First-principles data

1. Sc$_{2}$O$_{2}$Se (P$\bar{3}$m1): hybrid DFT (HSE06) theoretical minimum direct band gap 2.92 eV
2. SbP$_{6}$Se$_{3}$ (P1): r2SCAN+D4 magnetic moment 0.00 μB/atom
3. ordered MgSe$_{0.2}$S$_{0.8}$ (I$\bar{4}$): r2SCANh volume per atom 23.3 A^3/atom
4. Mo$_{3}$Ru$_{3}$GeP$_{2}$ (P$\bar{6}$2m): the learned potential PET-MAD, at its own relaxed structure and not DFT's mean atomic volume of the MLFF-optimized structure 13.94 A^3/atom, MLIP formation energy (MLIP-relaxed structures) -0.358 eV/atom, machine-learned force field energy above the hull of competing phases at MLFF-optimised geometries 84 meV/atom
5. K$_{4}$Au$_{2}$O (I4/mmm): hybrid DFT (HSE06) magnetic moment 0.00 μB/atom
6. K$_{2}$Na$_{2}$PdH$_{4}$ (I4mm): hybrid DFT (HSE06) theoretical band gap E$_{g}$ 0.83 eV
7. paradamite (Zn$_{2}$(AsO$_{4}$)(OH)): DFT-PBE enthalpy of formation -1.31 eV/atom [observed: Zn2(AsO4)(OH) (Pnnm): formation enthalpy -1402 kJ/mol (powder, 298.15 K, acid-solution calorimetry in 5 N HCl)]
8. CH$_{3}$NCl$_{5}$ (P$\bar{3}$m1): r2SCAN+D4 magnetic moment 0.00 μB/atom
9. MnOs (P6$_{3}$/mmc): DFT-PBE volume per atom 13.2 A^3/atom
10. NiV$_{3}$S$_{6}$ (C2/m): DFT (r2SCAN) crystal density 3.90 g/cm3, E$_{compound}$ − E$_{competing}$ phases 67 meV/atom, energy of cohesion 4.62 eV/atom, density of states at the Fermi level 0.44 per eV per atom
11. Rb$_{2}$O$_{2}$ (Immm): a fit to the RPA's screening (on r2SCAN's bands) range-separation parameter μ 1.31 Å⁻¹
12. PrOs4B4 (P42/n): DFT-PBE (remark: 4f moments left out) magnetic moment 0.00 μB/atom
13. LiCr$_{2}$Te$_{4}$ (Fd$\bar{3}$m): DFT-PBE crystal density 5.56 g/cm3, E$_{compound}$ − E$_{competing}$ phases 23 meV/atom, energy of cohesion 3.15 eV/atom, density of states at the Fermi level 0.45 per eV per atom
14. TlAcTe$_{2}$ (R$\bar{3}$m): optB88-vdW magnetic moment 0.00 μB/atom
15. Co$_{3}$V$_{3}$O$_{8}$ (Imm2): DFT (r2SCAN) enthalpy of formation -1.99 eV/atom
16. Sm(SeO$_{3}$)F (P2$_{1}$/m): DFT (r2SCAN) enthalpy of formation -2.54 eV/atom
17. ScMoC2 (P63/mmc), no spin: DFT (r2SCAN) theoretical band gap E$_{g}$ 0.00 eV
18. Na$_{4}$Mn$_{3}$Si$_{2}$O$_{9}$ (P$\bar{6}$2m): r2SCAN+U volume per atom 14.7 A^3/atom
19. Na$_{2}$GeO$_{3}$ (C2/c), spin polarisation off: DFT (r2SCAN) enthalpy of formation -1.88 eV/atom
20. CaPd$_{2}$AuGe (P4/nmm): DFT (r2SCAN) magnetic moment 0.00 μB/atom
21. CsTlF$_{2}$ (Fd$\bar{3}$m): PBE0 magnetic moment 0.00 μB/atom
22. ThPtGe (P63mc): DFT-PBE volume per atom 22.0 A^3/atom
23. EuCr$_{2}$As$_{2}$ (I4/mmm): DFT (r2SCAN) volume per atom 20.0 A^3/atom
24. CmBO$_{3}$ (Cmc2$_{1}$): DFT (r2SCAN) largest site-resolved magnetic moment 6.42 μ_B, magnetization 0.00 T, energy of the lowest non-ferromagnetic order relative to the ferromagnetic state -10 meV per magnetic atom
25. Co$_{7}$O$_{8}$ (I$\bar{4}$m2): r2SCAN+U enthalpy of formation -1.10 eV/atom
26. MgPtAu4 (Cm): DFT (r2SCAN) enthalpy of formation -0.32 eV/atom
27. Hf$_{6}$CoGa$_{2}$ (P$\bar{6}$2m): DFT-PBE elastic shear modulus 60 GPa, elastic modulus 154 GPa
28. NbN (P$\bar{6}$2m): DFT (r2SCAN) volume per atom 11.5 A^3/atom [observed: NbN (Fm-3m): volume 10.57 Å³/atom (diffraction)]
29. Ba$_{2}$NbMoO$_{6}$ (P4$_{2}$/mmc): r2SCAN+U maximum altermagnetic spin splitting 0.61 eV, average AM spin splitting 0.066 eV, energy by which the lowest altermagnetic ordering is favored over its best non-AM competitor 20.8 meV per magnetic atom
30. In$_{3}$BrCl$_{2}$ (Cmcm): rev-vdW-DF2 enthalpy of formation -0.88 eV/atom
31. LiCuO2 (R-3m): hybrid DFT (HSE06) enthalpy of formation -1.06 eV/atom
32. MoCr2C2 (Pnma): DFT-PBE elastic shear modulus 179 GPa, elastic modulus 454 GPa